{"formula": "ordered Sn0.25Ge0.75O", "sg": "No. 1", "case": "biaxial ε_∥ = +2.25%, (001) plane", "xc": "DFT-LDA", "V/N [Å^3/atom]": 15.8}
{"formula": "W2IrRh", "sg": "Pmm2", "xc": "HSE06 hybrid DFT", "V/N [Å^3/atom]": 14.6}
{"formula": "ordered Si1.5Sn0.5O3", "sg": "No. 166", "xc": "r2SCAN meta-GGA", "V/N [Å^3/atom]": 11.5}
{"formula": "In3Al2N2As3", "sg": "No. 160", "xc": "r2SCAN meta-GGA", "V/N [Å^3/atom]": 20.6}
{"formula": "ordered In0.25Al0.75Sb", "sg": "No. 160", "xc": "PET-MAD-S 1.6+D3(BJ) (machine-learned potential)", "V/N [Å^3/atom]": 30.3}
{"formula": "Hf4Ru", "sg": "No. 87", "xc": "r2SCAN meta-GGA", "V/N [Å^3/atom]": 20.0}
{"formula": "CsZn4BiAs2", "sg": "No. 123", "xc": "DFT-LDA", "V/N [Å^3/atom]": 23.6}
{"formula": "Li4BaN2", "sg": "No. 141", "xc": "DFT (PBEsol)", "V/N [Å^3/atom]": 14.5}
{"formula": "Nb3Mo3AgAl", "sg": "No. 25", "xc": "DFT (PBEsol)", "V/N [Å^3/atom]": 16.2}
{"formula": "Ta3Rh5", "sg": "No. 65", "case": "biaxial ε_∥ = +1.6%, (001) plane", "xc": "r2SCAN meta-GGA", "V/N [Å^3/atom]": 15.4}
{"formula": "CaWO4", "sg": "No. 13", "xc": "r2SCAN meta-GGA", "V/N [Å^3/atom]": 12.9, "lab value": "CaWO4 (I41/a): volume = 13.02 Å³/atom (298 K, diffraction)"}
{"formula": "InGa5As6", "sg": "No. 156", "xc": "r2SCAN meta-GGA", "V/N [Å^3/atom]": 23.7}
{"formula": "ordered LiSn0.5Ge0.5Se1.5S0.5", "sg": "No. 8", "case": "biaxial ε_∥ = +1.6%, (100) plane", "xc": "r2SCAN meta-GGA", "V/N [Å^3/atom]": 24.6}
{"formula": "ordered Ga0.4Al0.6As", "sg": "No. 8", "case": "under 4 GPa pressure", "xc": "DFT-LDA", "V/N [Å^3/atom]": 21.2}
{"formula": "Ta2BeCo3", "sg": "R-3m", "xc": "OFR2", "V/N [Å^3/atom]": 11.9}
{"formula": "YNi2SiAs", "sg": "Fmm2", "xc": "r2SCAN meta-GGA", "V/N [Å^3/atom]": 15.2}
{"formula": "MgSn2O5", "sg": "No. 63", "xc": "DFT (PBEsol)", "V/N [Å^3/atom]": 13.1}
{"formula": "tetragonal SrHfO3", "sg": "No. 140", "xc": "optB88-vdW", "V/N [Å^3/atom]": 13.7}
{"formula": "ScPtNi2", "sg": "No. 123", "case": "under 10 GPa pressure", "xc": "DFT (PBEsol)", "V/N [Å^3/atom]": 12.7}
{"formula": "ZrW2S5Se", "sg": "No. 8", "xc": "DFT-LDA", "V/N [Å^3/atom]": 18.6}
{"formula": "Sn7Ge3PbSi", "sg": "No. 156", "case": "under 1.5 GPa pressure", "xc": "DFT (PBEsol)", "V/N [Å^3/atom]": 30.0}
{"formula": "Ga2AlPSb2", "sg": "P3m1", "xc": "DFT (PBEsol)", "V/N [Å^3/atom]": 25.7}
{"formula": "WMoRuPt", "sg": "No. 47", "xc": "PET-OMAD-S (machine-learned potential)", "V/N [Å^3/atom]": 14.7}
{"formula": "ordered Cd0.5Zn0.5SiSbP", "sg": "No. 5", "xc": "AM05", "V/N [Å^3/atom]": 23.9}
{"formula": "SrPbSSe", "sg": "No. 160", "xc": "DFT (PBEsol)", "V/N [Å^3/atom]": 27.8}
{"formula": "V2MoRu", "sg": "No. 123", "xc": "MACE-MPA-0 (machine-learned potential)", "V/N [Å^3/atom]": 14.2}
{"formula": "hexagonal diamond Si", "sg": "P63/mmc", "case": "-1% biaxial strain in the (11-20) plane", "xc": "SCAN", "V/N [Å^3/atom]": 19.8, "lab value": "unstrained Si (Fd-3m): volume = 20.02 Å³/atom (diffraction)"}
{"formula": "ordered In0.5Ga0.5Se0.75Te0.25", "sg": "No. 8", "case": "biaxial ε_∥ = +2%, (100) plane", "xc": "DFT-LDA", "V/N [Å^3/atom]": 27.9}
{"formula": "K2ThSnS4", "sg": "No. 10", "xc": "r2SCAN meta-GGA", "V/N [Å^3/atom]": 28.1}
{"formula": "TiNi5P", "sg": "No. 123", "xc": "DFT (PBEsol)", "V/N [Å^3/atom]": 11.4}
{"formula": "ZnAl2SeTe3", "sg": "No. 1", "case": "uniaxial [001] strain of -2.25%", "xc": "vdW-DF-C09", "V/N [Å^3/atom]": 28.5}
{"formula": "PdCu2", "sg": "No. 12", "case": "under 4 GPa pressure", "xc": "r2SCAN meta-GGA", "V/N [Å^3/atom]": 12.4}